CoFe [C2/m] (+3% uniaxial strain along [010]) was studied in GGA-PBE, where its density of electronic states g(E) within roughly 0.2 eV on either side of the Fermi level equals 0.878 states/eV per atom, its spin polarisation near the Fermi level equals -66.82 %, its maximum atom-resolved spin moment equals 2.608 μB, its total energy per atom referenced to zero strain equals 7.231 meV atom⁻¹ and its σ (uniaxial, tension positive) equals 6.942 GPa. In the lab, unstrained CoFe (Pm-3m) shows an ordered moment of 2.9 μB (for Fe).
NbTaCo4 [F-43m] was studied in SevenNet-0 (machine-learned potential), where its polycrystalline P-wave velocity equals 5.042 km s⁻¹, its transverse elastic wave velocity in the polycrystal equals 2.230 km s⁻¹ and its Debye temperature derived from elastic moduli equals 320.7 K.
ThAl [Cmcm] was studied in r2SCAN+rVV10, where its ΔHf equals -0.36 eV per atom.
Within r²SCAN, Nb3Mo3Al2 [Pmm2] is found to have a cell length a of 5.059 angstrom, a lattice parameter b of 5.069 angstrom, a lattice parameter c of 5.055 angstrom, a crystallographic density Dx of 7.950 g/cm^3, an average distance from each atom to its closest neighbor of 2.587 angstrom and a shortest Al–neighbor distance in the first coordination shell of 2.809 angstrom.
Within PBE+D3(BJ), Zn2Cl3Br [P3m1] is found to have a B0 of 25 GPa.
A freestanding sheet of GeBi2Se2Te2 was studied in GGA-PBE (remark: doubtful), where its ionisation energy equals 4.65 eV.
K2TaNbO6 [Pm] (-1.5% biaxial strain in the (001) plane) was studied in HSE06@PBE, where its theoretical direct gap Eg,dir equals 4.398 eV.
wurtzite BeO was studied in HSE06@PBE, where its theoretical Eg equals 9.51 eV. In experiments on it, the band gap is 10.6 eV.
Ta2O5 [Cmmm] (-2% uniaxial strain along [010]) was studied in GGA-PBE, where its total energy per atom referenced to zero strain equals 4.892 meV atom⁻¹ and its σ (uniaxial, tension positive) equals -5.415 GPa.
Sb2Te3 [Pnma] was studied in r2SCAN+D3(BJ), where its reciprocal of the direction-averaged inverse hole effective mass equals 1.509 m_0. Experimentally, Sb2Te3 (R-3m) has a hole mass of 0.34 m_e (300 K).
GaAlNSb [Pmc21] (on the lattice of GaAlNAs) was studied in GGA-PBE, where its density of electronic states g(E) within roughly 0.2 eV on either side of the Fermi level equals 0.154 states/eV per atom.
Mn2SeTe [P2/m] (+3% uniaxial strain along [001]) was studied in GGA-PBE (remark: doubtful: the gap is so narrow that the bands may be crossed or inverted), where its theoretical Eg equals 0.10 eV. In experiments on Mn2SeTe (alloy, P63mc), the band gap is 2.7 eV (film, UV-visible optical transmission).
Within WC, Hf2GeSiO8 [I-4] (remark: without LO-TO splitting) is found to have a highest optical phonon frequency at Γ of 838 1/cm.
LaNiGa2 [Cmmm] (at 6 GPa) was studied in PET-OMAD-S (machine-learned potential), where its cell volume per atom equals 18.0 Å³/atom.
Within SevenNet-0 (machine-learned potential), HfZr3O8 [P2] is found to have a B0 of 152 GPa.
Ga3Al2As5 [R3m] was studied in PET-OMat-S (machine-learned potential), where its cell volume per atom equals 23.7 Å³/atom.
Na2PdC2 [P-3m1] was studied in optB88-vdW, where its reciprocal of the direction-averaged inverse hole effective mass equals 0.784 m_0.
Within GGA-PBEsol, In7P5As2 [R3m] is found to have a ΔHf of -0.19 eV per atom.
cubic perovskite PbHfO3 was studied in r²SCAN, where its cell volume per atom equals 14.0 Å³/atom. As measured, PbHfO3 (Pbam) has a volume of 13.97 Å³/atom (diffraction).
face-centered cubic Mg was studied in PBE+SOC, where its cell volume per atom equals 22.9 Å³/atom. As measured, Mg (P63/mmc) has a volume of 23.24 Å³/atom (diffraction).
Within GGA-PBEsol, Mg3ZnTe4 [R-3m] is found to have a theoretical Eg of 0.00 eV.
Within GGA-PBEsol, zinc-blende InN (-3% biaxial strain in the (001) plane, other dimensions held) (remark: without LO-TO splitting) is found to have a highest optical phonon frequency at Γ of 514 1/cm. In experiments on InN (F-43m), the highest zone-centre phonon is 457 cm⁻¹ (film, Raman scattering).
brizziite (NaSbO3) (+1% biaxial strain in the (0001) plane) was studied in GGA-PBEsol, where its cell length a equals 5.388 angstrom, its lattice parameter c equals 15.93 angstrom, its crystallographic density Dx equals 4.796 g/cm^3, its average distance from each atom to its closest neighbor equals 2.072 angstrom, its shortest Sb–neighbor distance in the first coordination shell equals 2.007 angstrom and its maximum first-shell bond length around antimony equals 2.036 angstrom. As measured, unstrained NaSbO3 (brizziite, R-3) has a = 5.301, c = 15.932 Å and a density of 4.95 g/cm³ (calculated from X-ray cell).
Within GGA-PBEsol, Li3AgH4 [R-3m] is found to have a reciprocal of the direction-averaged inverse hole effective mass of 0.176 m_0.